DFT results

Ti6C (Cmmm) by HSE → calculated band gap 0.00 eV
F6 Hf1 Mg1 (C2/m, #12), on the lattice of MgTiF6 by WC → calculated band gap 7.70 eV
Co1 Pd3 Si8 (Cmmm, #65) by GGA-PBEsol → calculated band gap 0.00 eV
Lu4Pd3PtBi4 (P-43m) by GGA-PBEsol → calculated band gap 0.00 eV
Cd3 S1 Te4 Zn2 (Cm, #8), -1.2% biaxial strain in the (010) plane by vdW-DF3-opt2 → calculated band gap 0.67 eV
Ge1 Sb2 Sc2 Te7 (P-3m1, #164), +1% biaxial strain in the (0001) plane by B3PW91 → calculated band gap 1.24 eV
ordered Mg$_{0.75}$Hg$_{0.25}$S (P-43m, #215) by HSE → calculated band gap 3.00 eV
Eu1 Ge3 Pd1 (I4mm, #107) by PBEsol+U+SOC → calculated band gap 0.00 eV
beta-elemental tin, +1% uniaxial strain along [001] by GGA-PBEsol → calculated band gap 0.00 eV; vs lab value: unstrained Sn (I41/amd): band gap = 0 eV (a metal, no gap)
ZnGeP2 (P-4m2) by HSE → calculated band gap 0.98 eV; vs lab value: ZnGeP2 (chalcopyrite, I-42d): band gap = 2.2 eV (298 K)
Al1 Ga1 S1 Te1 (P3m1, #156), -2.4% biaxial strain in the (0001) plane, other dimensions held by HSE06+D3(BJ) → calculated band gap 1.09 eV
Al3As2Sb (P3m1) by HSE → calculated band gap 1.36 eV
Ag1 Cl3 Pb1 (Pm, #6) by HSE → calculated band gap 3.91 eV
BaSnF6 (Fm-3m), +1.6% biaxial strain in the (001) plane by PBEsol+D3 → calculated band gap 5.29 eV
NaRbTe (P-62m) by HSE → calculated band gap 1.67 eV
Au1 Fr1 Se1 (Cmcm, #63) by HSE → calculated band gap 2.20 eV